DFT results

BiSBr (bismuth sulfobromide) in P2_1/m, no. 11, -1.6% biaxial strain in the (100) plane
functional: GW (G0W0 from PBE)
theoretical smallest direct gap: 2.701 eV
measured: BiSBr (Pnma): smallest direct gap = 2.03 eV (film, photothermal deflection spectroscopy)

Mo8SiGe3 in P422, no. 89
functional: DFT (r2SCAN)
remark: without LO-TO splitting
highest zone-center phonon frequency: 416 cm⁻¹

fluorite thorium dioxide, at 6 GPa
functional: DFT-PBEsol
volume: 13.9 Å³ per atom
measured: ThO2 (Fm-3m) at ambient pressure: volume = 14.63 Å³/atom (diffraction)

Ti5Ta2 in I4/mmm, no. 139
functional: DFT-PBEsol
volume: 16.8 Å³ per atom

Sc6Mg2C in Fm-3m, no. 225
functional: DFT-PBEsol
remark: doubtful: the average over energy may be far from the value at the Fermi level itself, and can even change the other way
density of states within about 0.2 eV of the Fermi level: 1.324 states/eV per atom

zinc-blende InSb in F-43m
functional: WC
volume: 34.3 Å³ per atom
measured: volume = 34.12 Å³/atom (diffraction)

Rh4Zr4Zn3Mg in I4mm, no. 107, -2.4% uniaxial strain along [001]
functional: DFT (r2SCAN)
mean transverse strain: 0.805 %

Al8CuTiW2 in P312, no. 149
functional: MACE-MPA-0 (machine-learned potential)
elastic constant C44: 72.32 GPa
Poisson's ratio (Hill average): 0.309
longitudinal speed of sound in a polycrystal: 5.893 km/s
transverse speed of sound in a polycrystal: 3.096 km/s
elastic Debye temperature: 417.3 K

MgCaSr2O4 in I-4m2, no. 119
functional: SevenNet-l3i5 (machine-learned potential)
formation energy: -2.64 eV per atom

ilmenite-type sodium manganese trichloride, -3% biaxial strain in the (11-20) plane
functional: hybrid DFT (HSE06)
lattice constant c: 18.18 Å
density: 2.663 g/cm³
mean distance to the nearest neighbour: 2.550 Å
shortest distance from Cl to its first shell of neighbours: 2.500 Å
longest distance from Cl to its first shell of neighbours: 2.893 Å
strain normal to the (11-20) plane: 2.737 %
measured: unstrained NaMnCl3 (ilmenite type, R-3): a = 6.591, c = 18.627 Å (single crystal, single-crystal X-ray diffraction), density = 2.62 g/cm³ (293 K, immersion in toluene)

ScPO4 (scandium phosphate) in P2/c, no. 13
functional: DFT (r2SCAN)
lowest optical phonon at the zone centre (negative if imaginary): 161.4 cm⁻¹
mean electronic relative permittivity: 4.105
long-wavelength refractive index (mean over directions): 2.026

VTa2Si2Ge in Cmmm, no. 65
functional: DFT (LDA)
remark: doubtful: it includes the strain energy of another functional's geometry
formation energy: -0.22 eV per atom

SnBi2CaO6 in R3, no. 146, +0.5% uniaxial strain along [11-20]
functional: HSE12
theoretical band gap: 4.73 eV

YAlN2 in P3m1
functional: hybrid DFT (HSE06)
theoretical band gap: 2.86 eV

TiS (titanium monosulfide) in Pnma, no. 62, on the lattice of TiSe
functional: hybrid DFT (HSE06)
density of states within about 0.4 eV of the Fermi level: 0.332 states/eV per atom
highest zone-centre vibration of the computed cell: 348.8 cm⁻¹

IrPTe in P2_13, no. 198
functional: DFT (LDA)
remark: without LO-TO splitting
highest zone-center phonon frequency: 397 cm⁻¹

CuSiO3 (copper metasilicate) in Pmma, no. 51, -0.5% biaxial strain in the (001) plane
functional: rVV10
remark: not the ground state
volume: 11.7 Å³ per atom
measured: unstrained CuSiO3 (R-3): volume = 15.50 Å³/atom (diffraction)

PtGe2 in Fm-3m
functional: optB88-vdW
highest zone-centre vibration of the computed cell: 199.0 cm⁻¹

AlB2-type Ga2Ba
functional: SevenNet-0 (machine-learned potential)
lowest optical phonon at the zone centre (negative if imaginary): 51.42 cm⁻¹

In9Mo2Nb in Fmmm, no. 69
functional: HSE12s
net magnetic moment: 0.18 μB per atom

PtZrHfTe4S2 in Cm, no. 8
functional: rVV10
formation energy: -0.70 eV per atom

Pb3SrO4 in I4mm, no. 107
functional: SCAN
remark: doubtful: it includes the strain energy of another functional's geometry
formation energy: -1.58 eV per atom

Rb2ZnSe2 in Ibam
functional: DFT-PBEsol
theoretical band gap: 2.09 eV

VTi2C2 in R-3m, no. 166
functional: r2SCAN+D3(BJ)
density of states within about 0.2 eV of the Fermi level: 0.733 states/eV per atom